DFT results

- Ag3Nb4 (P6/mmm, #191): SOGGA11 energy of formation 0.31 eV/atom
- LaScSe3 (P21/m, #11): HSE06 energy of formation -2.05 eV/atom
- ZrTiAg (I4mm): r2SCAN+SOC energy of formation -0.06 eV/atom
- SnGe2 (I41/amd, #141): r2SCAN energy of formation 0.05 eV/atom
- MnP-type platinum silicide: GAM (remark: doubtful: it includes the strain energy of another functional's geometry) energy of formation -0.62 eV/atom; vs lab value: formation enthalpy = -120 kJ/mol (298.15 K)
- AgYCa2Se4 (P2/m, #10): HSE06 energy of formation -1.78 eV/atom
- barium cuprate (BaCuO2) (P3121, #152): MACE-MPA-0 (machine-learned potential) energy of formation -1.71 eV/atom
- Zn5HgTe6 (P31m): MACE-MPA-0+D3(BJ) (machine-learned potential) energy of formation -0.33 eV/atom
- TaZr4Hf3N8 (P3m1, #156): mBEEF (remark: doubtful: it includes the strain energy of another functional's geometry) energy of formation -1.70 eV/atom
- Fe3Ge2 (R-3m, #166): r2SCAN (remark: doubtful) energy of formation -0.03 eV/atom
- B4TeSe3S4 (P1): vdW-DF3-opt2 (remark: doubtful: it includes the strain energy of another functional's geometry) energy of formation -0.17 eV/atom
- TiGeO4 (P21/c, #14): PBEsol energy of formation -2.39 eV/atom
- stannic oxide (SnO2) (C2/m, #12): HSE06 energy of formation -1.62 eV/atom; vs lab value: SnO2 (rutile, P42/mnm): formation enthalpy = -138.8 kcal/mol
- Zr4NbC5 (I4/mmm): PET-OMat-S (machine-learned potential) energy of formation -0.84 eV/atom
- PdSr3Ba2 (Immm, #71): r2SCAN+rVV10 energy of formation -0.21 eV/atom
- ordered Zn0.25Cd0.75GeN2 (P1, #1): vdW-DF-C09 (remark: doubtful: it includes the strain energy of another functional's geometry) energy of formation -0.33 eV/atom
- Os3ZrB2 (P6/mmm, #191): HSE06 (remark: doubtful: it includes the strain energy of another functional's geometry) energy of formation -0.40 eV/atom
- Ru3CuAl6 (Amm2): r2SCAN+D3(BJ)-ATM energy of formation -0.61 eV/atom
- PtPd3O2Cl4 (C2/m, #12): HSE06 energy of formation -0.61 eV/atom
- Pb2Na2S3 (C2/m, #12): r2SCAN+SOC (remark: doubtful: it includes the strain energy of another functional's geometry) energy of formation -0.86 eV/atom
- SrSn2Te3 (Pmc21): BEEF-vdW (remark: doubtful: it includes the strain energy of another functional's geometry) energy of formation -0.71 eV/atom
- TaMo2CN2 (P-6m2): optB88-vdW (remark: doubtful: it includes the strain energy of another functional's geometry) energy of formation -0.75 eV/atom
- Ga6AlN7 (R3m): SCAN (remark: doubtful: it includes the strain energy of another functional's geometry) energy of formation -0.77 eV/atom
- Al3Ga2CuY3 (P-62m, #189): HSE06 (remark: doubtful: it includes the strain energy of another functional's geometry) energy of formation -0.68 eV/atom
- Nb2MgS4 (Pnnm, #58): PBEsol energy of formation -1.36 eV/atom
- TiTa2SiC4 (P3m1, #156): HSE06 (remark: doubtful: it includes the strain energy of another functional's geometry) energy of formation -0.09 eV/atom
- Al3PtNb2 (P63/mmc, #194): MACE-MPA-0 (machine-learned potential) energy of formation -0.68 eV/atom
- ZnCd2SeTe2 (I-4m2, #119): HSE06 energy of formation -0.65 eV/atom
- Mo2NbN3 (P6322, #182): LDA (remark: doubtful: it includes the strain energy of another functional's geometry) energy of formation -1.26 eV/atom
- ordered Zr1.5Ti0.5CoNiGe2 (Pm, #6): PBEsol energy of formation -0.78 eV/atom
- RuCo3Sc4C8 (I-42m, #121): SevenNet-0 (machine-learned potential) energy of formation -0.38 eV/atom
- Hf2TaSe6 (C2/m): r2SCAN+D3(BJ) energy of formation -1.30 eV/atom